Formula  Symmetry  System  experiment  Method  Remark  Result
Sb2Te3 (antimony(III) telluride)  -  nanosheet, biaxial in-plane strain ε = +0.5%  -  GGA-PBE  -  energy relative to the unstrained cell 0.218 meV/atom; mean in-plane stress, positive in tension 0.364 N/m
AlGaBN3  P3m1, no. 156  -  -  r2SCAN meta-GGA  -  electron effective mass 0.35 electron masses
SnGe  I-4m2, no. 119  (001) in-plane biaxial strain of +0.8%  -  GFN1-xTB (tight binding)  -  volume 29 Å³ per atom
V4BiAgO12  P-1, no. 2  +3% uniaxial deformation along [010]  -  GGA-PBE  -  lattice constant a 5.667 Å; lattice constant b 7.506 Å; lattice constant c 7.181 Å; density 4.175 g/cm³; mean distance to the nearest neighbour 1.796 Å; shortest distance from V to its first shell of neighbours 1.632 Å
CuAu-ordered InGaP2  P-4m2  -  InGaP2 (alloy, F-43m): highest zone-centre phonon = 372 cm⁻¹ (infrared transmission)  vdW-DF2  without LO-TO splitting  highest zone-center phonon 302 cm⁻¹
ThTe2 (thorium ditelluride)  Pnma, no. 62  -  -  SevenNet-0 (machine-learned potential)  without LO-TO splitting  highest zone-center phonon 136 cm⁻¹
Ga7Co3Dy2Ge2  Cmcm, no. 63  -  -  GGA-PBE  -  lattice constant a 12.82 Å; lattice constant b 7.484 Å; lattice constant c 9.283 Å
wurtzite SiGe  P6_3mc, no. 186  -  -  SCAN  -  electron effective mass 0.28 electron masses
MnZnCl2Br2  C2/m  -  -  r2SCAN meta-GGA  -  magnetic moment 0.8 μB per atom
Ir2CoSi6  P-3m1, no. 164  -2% uniaxial deformation along [1-100]  -  GGA-PBE  -  volume 15 Å³ per atom
LiTaF3  R-3  -  -  r²SCANh  -  calculated smallest direct gap 0.585 eV
MoTi2HfSi4  Pmm2, no. 25  -  -  r2SCAN meta-GGA  -  formation energy -0.4 eV per atom